Calculated properties

According to HSE06+D3, ZrPt2S6 (C2/m) (-1.5% uniaxial strain along [010], other dimensions held) has a calculated band-gap energy of 1.8 eV.

At the HSE level, Y3Sc2Ga2N7 (I4/mmm) shows a calculated band-gap energy of 1.3 eV.

At the r²SCAN level, CaScAl6 (P4/mmm) ((001)-plane biaxial strain: +1.5%) shows a calculated band-gap energy of 0.0 eV.

At the GGA-PBEsol level, LiMgPt3Si (R3m) shows a calculated band-gap energy of 0.0 eV.

At the HSE level, ordered In0.5Ga0.5P0.25Sb0.75 (P-4m2) (in the In2Al2PSb3 lattice) shows a calculated band-gap energy of 0.4 eV.

At the HSE level, Zr3NO (R-3) shows a calculated band-gap energy of 0.0 eV.

According to MN15-L, tetragonal strontium hafnium oxide (pressure: 3 GPa) has a calculated band-gap energy of 5.0 eV. Experimentally, SrHfO3 (cubic perovskite, Pm-3m) at ambient pressure has a band gap of 6.1 eV.

According to HSE, MgLi2SiTe4 (I-42m) has a calculated band-gap energy of 2.3 eV.

At the LDA level, Ti2SiWC4 (P3m1) shows a calculated band-gap energy of 0.0 eV.

At the HSEsol level, AlB2-type niobium diboride (P6/mmm) shows a calculated band-gap energy of 0.0 eV. When NbB2 (P6/mmm) is measured, the band gap is 0 eV (AlB2 type, a metal, no gap).

According to r²SCAN, TiFePd2 (I4/mmm) (remark: doubtful) has a calculated band-gap energy of 0.0 eV.

According to GGA-PBEsol, ordered Ba0.5Sr0.5TeO4 (P-3m1) has a calculated band-gap energy of 2.6 eV.

At the HSE level, CsHTe (P21/m) (pressure: 2 GPa) shows a calculated band-gap energy of 2.4 eV.

At the HSE level, Ca3Zn2CdS3Se3 (Cm) shows a calculated band-gap energy of 2.5 eV.

At the r²SCAN+rVV10 level, MnRhCl6 (C2) (moments aligned in the same direction) shows a calculated band-gap energy of 0.2 eV.

At the GW (G0W0 from r²SCAN) level, silicon(IV) fluoride (C2/c) (in the GeF4 lattice) shows a calculated band-gap energy of 13.2 eV.

According to revTPSS, dicobalt silicide (P63/mmc) has a calculated band-gap energy of 0.0 eV. As measured, Co2Si (Pnma) has a band gap of 0 eV (metallic, no gap).

According to HISS, Mg3HfTi2Ag6 (Cmmm) (+2% uniaxial strain along [100], other dimensions held) has a calculated band-gap energy of 0.0 eV.

According to r²SCAN, TiMoGe2Si2 (F222) has a calculated band-gap energy of 0.0 eV.

According to r²SCAN, scheelite-type yttrium vanadate (ε = -4.5% along [001], all other strain components zero) has a calculated band-gap energy of 3.1 eV. In the lab, unstrained YVO4 (I41/amd) shows a band gap of 3.78 eV (optical absorption).

According to rSCAN, Zr2S3 (C2/m) (under uniaxial strain of -0.75% in the [100] direction) has a calculated band-gap energy of 0.0 eV.

According to HSE, Cs2YbBrCl3 (C2/m) (remark: 4f levels left out) has a calculated band-gap energy of 6.0 eV.

At the HSE06+D3(BJ) level, TiSe5 (Cmcm) ((010)-plane biaxial strain: -1.2%) shows a calculated band-gap energy of 0.0 eV.

At the HSE level, ordered Ga2Al1.5In0.5As3Bi (Cm) shows a calculated band-gap energy of 0.5 eV.

According to GW (G0W0 from HSE06), HfSn2PtS8 (P3m1) has a calculated band-gap energy of 1.7 eV.

According to GGA-PBEsol, VCuTe2 (P21/m) has a calculated band-gap energy of 0.0 eV.

At the r²SCAN level, Pd2Pt2Ni7 (C2/m) shows a calculated band-gap energy of 0.0 eV.

According to GGA-PBEsol, zirconium digermanide (I4/mmm) has a calculated band-gap energy of 0.0 eV. In the lab, ZrGe2 (oC12 (ZrSi2), Cmcm) shows a band gap of 0 eV (a metal, no gap).

According to rMS-RPBEl, Sc2Ni6B (Fm-3m) has a calculated band-gap energy of 0.0 eV.

At the HSE level, GaAl5P5As (P3m1) shows a calculated band-gap energy of 2.0 eV.

At the r²SCAN0 level, ordered Sc0.25Ga0.5Al0.25N (Pm) ([100], [010] shear strain component = +6.75%) shows a calculated band-gap energy of 4.8 eV.

According to N12, CoPtGa8 (Cmmm) (in the CoPtSn8 lattice) has a calculated band-gap energy of 0.0 eV.